formula	symmetry	experiment	method	volume [Å³/atom]
Heusler Co₂HfGa	-	-	DFT (r2SCAN)	13.6
Rb₂GdScO₄	Pbcn	-	r2SCAN+rVV10	15.9
Rb₂Ir₂PtGe₃	Cmcm	-	DFT (r2SCAN)	24.3
MnFe₃Ga₂	C2/c	-	DFT (r2SCAN)	12.6
potassium cuprate(III) (KCuO₂)	Cmcm	volume = 17.39 Å³/atom (diffraction)	r2SCAN+rVV10	16.8
LiBeGa3As4	I222	-	DFT (r2SCAN)	19.8
HgW₂Se₂S₂	Pm	-	DFT (r2SCAN)	21.7
HgCd₂ZnTe₄	P4̄m2	-	r2SCAN+rVV10	32.9
MoSeCl	F4̄3m	-	DFT (r2SCAN)	20.9
V₂W₂O₁₁	Amm2	-	DFT (r2SCAN)	15.6
GaTi4Si3Se4	P-42m	-	DFT (r2SCAN)	16.5
Bi₃O₄I	Pna2₁	-	r2SCAN+rVV10	21.2
Ni₄GaGeSi₂	Pm	-	r2SCAN+rVV10	12.4
NaMgScMoO6	C2	-	DFT (r2SCAN)	13.6
Sc₂GaAlO₆	R3m	-	HSE06+D3	10.5
AgAuSc2O4	P-6m2	-	DFT (r2SCAN)	13.8